Simulation summary

HSE06 predicts that chalcopyrite CuInTe2 has a calculated energy gap of 1.03 eV. When it is measured, the band gap is 1.0 eV. HSE06 predicts that YSc7O12 [C2/c, no. 15] has a calculated energy gap of 5.77 eV. r²SCAN gives ScCo2B2 [I4/mmm, no. 139] a calculated energy gap of 0.00 eV. HSE06 gives Sr3GeS4 [Pmn21, no. 31] a calculated energy gap of 2.04 eV. r2SCAN+rVV10 gives KTaMo2Se6 [P-62m] a calculated energy gap of 1.11 eV. HSE06 gives Cs2TiTeS2 [Cmcm, no. 63] a calculated energy gap of 1.84 eV. r2SCANh predicts that Ga16BiAs15 [P3m1] has a calculated energy gap of 1.06 eV. HSE06 predicts that Zn2SnS4 [I-4, no. 82] has a calculated energy gap of 2.63 eV. HSE06 gives Y5Zr2BCl12 [P-1, no. 2] a calculated energy gap of 0.00 eV. r2SCAN+rVV10 gives Al6CrO12 [R-3, no. 148] a calculated energy gap of 1.14 eV. HSEsol predicts that LaCu16Hg7AlSi7Te32 [P-42m, no. 111] has a calculated energy gap of 0.65 eV. HSE06 predicts that ludwigite-type Mg2InO2(BO3) has a calculated energy gap of 5.17 eV. r2SCAN+rVV10 gives K2ReO3 [Immm, no. 71] a calculated energy gap of 0.75 eV. GW (G₀W₀@r2SCAN) predicts that Zn3(AsO4)2 [R3, no. 146] (start: r²SCAN) has a calculated energy gap of 5.41 eV. HSE06 gives BaAl2Se4 [I-4, no. 82] a calculated energy gap of 3.95 eV. GW (G₀W₀@r2SCAN) gives Te2SO7 [Pmn21, no. 31] (start: r²SCAN) a calculated energy gap of 5.77 eV. PBEsol predicts that K2BiPaO6 [Fm-3m, no. 225] has a calculated energy gap of 1.66 eV. DD-RSH-CAM with spin-orbit coupling predicts that Sr2BeAs2 [Ibam, no. 72] has a calculated energy gap of 1.44 eV. HSE06 predicts that Ba2AlNbO6 [P63mc, no. 186] has a calculated energy gap of 4.35 eV. r2SCANh gives Zn15SnGe8Si8As32 [P-4] a calculated energy gap of 0.00 eV. HSE06 gives Pd16Se7 [I-43m, no. 217] a calculated energy gap of 0.00 eV. r2SCANh gives CsAgIn2O4 [P-3m1, no. 164] a calculated energy gap of 2.13 eV. DD-RSH-CAM with r2SCAN's spin-orbit coupling predicts that Rb3Bi7O9Te3 [P63, no. 173] has a calculated energy gap of 2.26 eV. HSE06 gives Te2S [C2, no. 5] a calculated energy gap of 1.21 eV.